First-principles data

Crystal, Symmetry, System, measured, Method, Result
Ca3AuAl3Ge2, "P-62m, No. 189", -, -, optB88-vdW, density of states N(E) averaged over approximately EF ± 0.2 eV 0.160 states/eV per atom
hexagonal WSi2, P6222, +1.6% uniaxial strain along [11-20], -, PET-MAD-S 1.6 (machine-learned potential), E(ε) − E(0) 4.056 meV atom⁻¹; longitudinal stress in uniaxial tension (+) or compression (−) 5.964 GPa
CuPtF6, "R-3, No. 148", -1% uniaxial strain along [0001], -, r2SCAN, density of states N(E) averaged over approximately EF ± 0.2 eV 0.648 states/eV per atom; spin polarization near EF -100 %; largest single-site spin moment (m_max) 0.794 μ_B; E(ε) − E(0) 0.218 meV atom⁻¹; longitudinal stress in uniaxial tension (+) or compression (−) -0.546 GPa
SrMgAgSn2, "I-4m2, No. 119", -, -, PBEsol+D3(BJ), volume 25 Å³/atom
Zn3CdTe4, "Amm2, No. 38", -, -, HISS+SOC, volume 32 Å³/atom
Ni3Sn-type Ni3In, -, -2.4% uniaxial strain along [1-100], -, WC, density of states N(E) averaged over approximately EF ± 0.2 eV 1.121 states/eV per atom; spin polarization near EF -39.23 %; largest single-site spin moment (m_max) 0.199 μ_B
NiAu5, Cmmm, -, -, HSE06, calculated band-gap energy 0.0 eV
GaAlB2N4, "R3m, No. 160", "+1% biaxial strain in the (0001) plane, other dimensions held", -, LAK, E(ε) − E(0) 2.363 meV atom⁻¹; average in-plane stress (σxx + σyy)/2 (tensile > 0) 5.681 GPa
BeAg2HfTe3Se, "P1, No. 1", -, -, SCAN+rVV10, calculated minimum direct band gap 1.624 eV
Ba3MgTe4, "Pm-3m, No. 221", -, -, PBEsol, isotropic shear modulus μ (Hill approximation) 17.35 GPa; polycrystalline Young's modulus (Hill) 44.43 GPa; maximum zone-centre vibrational frequency of the computational cell 124.7 1/cm; Poisson's ratio (Voigt–Reuss–Hill average) 0.281; isotropic aggregate VP 3.360 km s⁻¹; polycrystalline transverse sound velocity 1.856 km s⁻¹
Mg2Sc2Ag3Zn, "P-4m2, No. 115", -, -, PBEsol, volume 18 Å³/atom
bronze-phase TiO2, -, +0.5% uniaxial strain along [001], unstrained TiO2 (P42/mnm): volume 10.38 Å³/atom (diffraction), PET-OMAD-S (machine-learned potential), volume 12 Å³/atom